DFT results

Crystal, Space group, Functional, Remark, Result, measured
LiFeO2 (lithium iron(III) oxide), Pna21, r²SCAN+U, -, max. atomic moment 3.71 Bohr magnetons; magnetisation μ0M 0.00 T; energetic preference for ferromagnetism over the lowest-lying alternative ordering -252 meV per magnetic atom, "LiFeO2 (tetragonal, I41/amd): ordered moment 4.5 μB (for Fe, 77 K)"
Zr2Fe3Co, R-3m, r²SCAN+rVV10, -, max. atomic moment 2.56 Bohr magnetons; magnetisation μ0M 0.92 T; magnitude of the spin polarization at the Fermi level 8 %; energetic preference for ferromagnetism over the lowest-lying alternative ordering 90 meV per magnetic atom, -
Ni2PdSnO5, Pm, r²SCAN+U+rVV10, -, max. atomic moment 1.66 Bohr magnetons; magnetisation μ0M 0.06 T; magnitude of the spin polarization at the Fermi level 3 %; energetic preference for ferromagnetism over the lowest-lying alternative ordering -60 meV per magnetic atom, -
Ti2MoTe4, C2/m, r2SCAN meta-GGA, -, max. atomic moment 1.66 Bohr magnetons; magnetisation μ0M 0.00 T; magnitude of the spin polarization at the Fermi level 100 %; energetic preference for ferromagnetism over the lowest-lying alternative ordering -27 meV per magnetic atom, -
CoTi2Te5, P-3m1, r²SCAN+rVV10, -, max. atomic moment 1.90 Bohr magnetons; magnetisation μ0M 0.06 T; magnitude of the spin polarization at the Fermi level 2 %, -
Mg3Mo, Cmcm, r2SCAN meta-GGA, -, max. atomic moment 1.98 Bohr magnetons; magnetisation μ0M 0.00 T; magnitude of the spin polarization at the Fermi level 0.00 %; energetic preference for ferromagnetism over the lowest-lying alternative ordering -45 meV per magnetic atom, -
Cu2GeO4, C2/m, r²SCAN+U, -, max. atomic moment 0.67 Bohr magnetons; magnetisation μ0M 0.00 T; energetic preference for ferromagnetism over the lowest-lying alternative ordering -103 meV per magnetic atom, "Cu2GeO4 (I41/amd): ordered moment 0.89 μB (for Cu, roughly, at 2 K, by neutron diffraction, on a powder)"
NaZnFeO3, Cc, r2SCAN meta-GGA, -, max. atomic moment 3.59 Bohr magnetons; magnetisation μ0M 0.00 T; energetic preference for ferromagnetism over the lowest-lying alternative ordering -145 meV per magnetic atom, -
Zn3VO5, Cmcm, r²SCAN+U, the magnetic order is undecided, max. atomic moment 1.32 Bohr magnetons; magnetisation μ0M 0.17 T; magnitude of the spin polarization at the Fermi level 47 %; energetic preference for ferromagnetism over the lowest-lying alternative ordering 0.0 meV per magnetic atom, -
Zr6Co2C5N, Pmmm, DFT (PBEsol), -, max. atomic moment 0.96 Bohr magnetons; magnetisation μ0M 0.00 T; magnitude of the spin polarization at the Fermi level 0.00 %; energetic preference for ferromagnetism over the lowest-lying alternative ordering -19 meV per magnetic atom, -
NbV2In, Fm-3m, r2SCAN meta-GGA, -, max. atomic moment 2.30 Bohr magnetons; magnetisation μ0M 0.00 T; energetic preference for ferromagnetism over the lowest-lying alternative ordering -447.3 meV per magnetic atom, -
CaCr3O4, Pm-3n, r²SCAN+U, -, max. atomic moment 2.83 Bohr magnetons; magnetisation μ0M 0.00 T; energetic preference for ferromagnetism over the lowest-lying alternative ordering -345 meV per magnetic atom, -
Mn3Co4Ge6, Cmm2, r2SCAN meta-GGA, -, max. atomic moment 3.99 Bohr magnetons; magnetisation μ0M 0.70 T; magnitude of the spin polarization at the Fermi level 16 %; energetic preference for ferromagnetism over the lowest-lying alternative ordering 8 meV per magnetic atom, -
PdGa2O3, P3, r2SCAN meta-GGA, the magnetic order is undecided, max. atomic moment 0.43 Bohr magnetons; magnetisation μ0M 0.07 T; magnitude of the spin polarization at the Fermi level 85 %; energetic preference for ferromagnetism over the lowest-lying alternative ordering 0.0 meV per magnetic atom, -
PdRu2O4, Pmn21, r2SCAN meta-GGA, -, max. atomic moment 0.93 Bohr magnetons; magnetisation μ0M 0.03 T; magnitude of the spin polarization at the Fermi level 4 %, -
CaAgCoF6, Pc, r²SCAN+U, the magnetic order is undecided, max. atomic moment 2.61 Bohr magnetons; magnetisation μ0M 0.00 T; energetic preference for ferromagnetism over the lowest-lying alternative ordering -6 meV per magnetic atom, -
BaCoO2, P3121, r²SCAN+U, -, max. atomic moment 2.38 Bohr magnetons; magnetisation μ0M 0.00 T; energetic preference for ferromagnetism over the lowest-lying alternative ordering -74 meV per magnetic atom, -
AlZrMoS5, R3m, r2SCAN meta-GGA, the magnetic order is undecided, max. atomic moment 0.17 Bohr magnetons; magnetisation μ0M 0.01 T; magnitude of the spin polarization at the Fermi level 39 %; energetic preference for ferromagnetism over the lowest-lying alternative ordering 1 meV per magnetic atom, -
Cr2V2O2(BO4)(PO4), C2, r2SCAN meta-GGA, -, max. atomic moment 2.26 Bohr magnetons; magnetisation μ0M 0.00 T, -
Ca2Gd2O5, C2/m, r2SCAN meta-GGA, -, max. atomic moment 6.85 Bohr magnetons; magnetisation μ0M 0.00 T; energetic preference for ferromagnetism over the lowest-lying alternative ordering -4 meV per magnetic atom, -
Cs3FeI5, Pma2, r²SCAN+U+rVV10, the magnetic order is undecided, max. atomic moment 3.58 Bohr magnetons; magnetisation μ0M 0.06 T; energetic preference for ferromagnetism over the lowest-lying alternative ordering -8 meV per magnetic atom, -
Au2RuMoO6, P1, r2SCAN meta-GGA, -, max. atomic moment 1.32 Bohr magnetons; magnetisation μ0M 0.07 T; magnitude of the spin polarization at the Fermi level 34 %; energetic preference for ferromagnetism over the lowest-lying alternative ordering -48 meV per magnetic atom, -
InOsO4, P21/c, r2SCAN meta-GGA, -, max. atomic moment 1.11 Bohr magnetons; magnetisation μ0M 0.00 T; energetic preference for ferromagnetism over the lowest-lying alternative ordering -261 meV per magnetic atom, -
WMnCo2, Cmcm, r2SCAN meta-GGA, -, max. atomic moment 3.53 Bohr magnetons; magnetisation μ0M 1.55 T; magnitude of the spin polarization at the Fermi level 59 %; energetic preference for ferromagnetism over the lowest-lying alternative ordering 63 meV per magnetic atom, -